Simulation summary

Na2LiCe3S6 (C2/m) / DFT-PBEsol / maximum zone-centre phonon frequency ω_max of the modelled cell: 251.9 cm^-1 / highest spin moment of any atom: 0.875 Bohr magnetons / ΔH_mix relative to NaCeS₂ (R-3m) and LiCeS₂ (R-3m): 8.617 meV atom⁻¹
Mg2GeS4 (Fd-3m) / TASK / direction-averaged hole mass m_h (harmonic mean): 0.527 mₑ
TlSeO₃F (P2₁/m, monoclinic) / r2SCAN+D3(BJ)-ATM / V/N: 16.0 Å³/atom
HgCdSn₂Sb₄ (I-4, tetragonal) / DFT-PBEsol / DOS within ~0.2 eV of E_F: 0.045 states/eV per atom
CaMo₂O₅ (P2₁/m, monoclinic), +3% equibiaxial strain in (100), other strain components zero / DFT (LDA) / calculated bandgap: 0.00 eV
wurtzite MgO (P63mc) / PET-OMAD-S (machine-learned potential) / isotropic average of the lattice thermal conductivity tensor at 300 K: 85.56 W m⁻¹ K⁻¹ / κ_ph(300 K) perpendicular to the c axis: 79.14 W m⁻¹ K⁻¹ / lattice thermal conductivity κ_L along c at 300 K: 98.40 W m⁻¹ K⁻¹ / isotropic average of the lattice thermal conductivity tensor at 300 K in the absence of isotopic disorder: 93.39 W m⁻¹ K⁻¹ [experimental value: MgO (Fm-3m): thermal conductivity = 40 W/(m K) (298 K), thermal conductivity = 38 W/(m K) (polycrystal, 311 K, spectroscopically pure); MgO (cubic, Fm-3m): thermal conductivity = 36 W/(m K)]
MoTa2W3 (Cmm2) / DFT (r2SCAN) / V/N: 16.5 Å³/atom
CdSe (Fm-3m, cubic) / hybrid DFT (HSE06) / V/N: 23.0 Å³/atom [experimental value: CdSe (P63mc): volume = 28.05 Å³/atom (diffraction)]
Mo₂Ta₂C₃ (C2/m, monoclinic) / r2SCAN-L / DOS within ~0.2 eV of E_F: 0.414 states/eV per atom
AsTeF (P6₃mc, hexagonal) / DFT-PBEsol / formation energy per atom: -0.82 eV per atom
D022 NbGa₃ / HSEsol / DOS within ~0.2 eV of E_F: 0.097 states/eV per atom
Ba₆MgZnS₈ (R32, rhombohedral) / hybrid DFT (HSE06) / calculated minimum direct energy gap: 3.044 eV
Fr₂CuBr₅ (P4/mmm, tetragonal) / hybrid DFT (HSE06) (remark: doubtful: it relaxed to a cell whose proportions differ from the given one's by over 8%) / bulk modulus B_0: 9 GPa
ZnPbP₂ (I-42d, tetragonal), constrained to the ZnSnP₂ lattice / DFT-PBEsol / ⟨d_NN⟩: 2.381 Å / average distance from the Pb site to its 4 nearest neighbors: 2.571 Å
Sc₂InAlN₄ (Cmmm, orthorhombic), (100) biaxial strain, ε = -2% / hybrid DFT (HSE06) / calculated minimum direct energy gap: 1.921 eV
Ga5N2AsSb2 (R3m) / hybrid DFT (HSE06) / V/N: 20.1 Å³/atom
Sc₄FeRu₃In₄ (Imm2, orthorhombic) / DFT (r2SCAN) / G_H: 65.49 GPa / VRH Young's modulus: 166.2 GPa / maximum zone-centre phonon frequency ω_max of the modelled cell: 282.4 cm^-1 / Poisson's ratio from the Hill-averaged bulk and shear moduli: 0.269 / longitudinal wave velocity of the polycrystalline aggregate: 5.179 km/s / polycrystalline shear wave velocity: 2.913 km/s
GaBP₂ (R3m, rhombohedral), under uniaxial strain of +3% in the [1-100] direction / PET-MAD-S 1.6+D3(BJ) (machine-learned potential) / V/N: 15.8 Å³/atom
SiAsN (P2₁3, cubic) / DFT-PBEsol / V/N: 12.0 Å³/atom
GeC (P42/mnm), on the lattice of SiC / WC / calculated minimum direct energy gap: 2.456 eV
SiSbTe3 (R-3) / rVV10 / G_H: 13.90 GPa / VRH Young's modulus: 35.56 GPa / elastic tensor component C11: 61.21 GPa / elastic tensor component C12: 20.03 GPa / elastic tensor component C13: 15.85 GPa / elastic tensor component C33: 30.56 GPa
SnSe (P3m1, trigonal) / LAK / DOS within ~0.2 eV of E_F: 0.029 states/eV per atom
Sb₂S₂Te (R3m, rhombohedral) / PET-OMat-S (machine-learned potential) (remark: doubtful: it includes the strain energy of another functional's geometry) / energy relative to the R-3m phase: -59.68 meV atom⁻¹
Nb₂W₃C₂N₃ (P-6m2, hexagonal) / OFR2 / DOS within ~0.2 eV of E_F: 0.251 states/eV per atom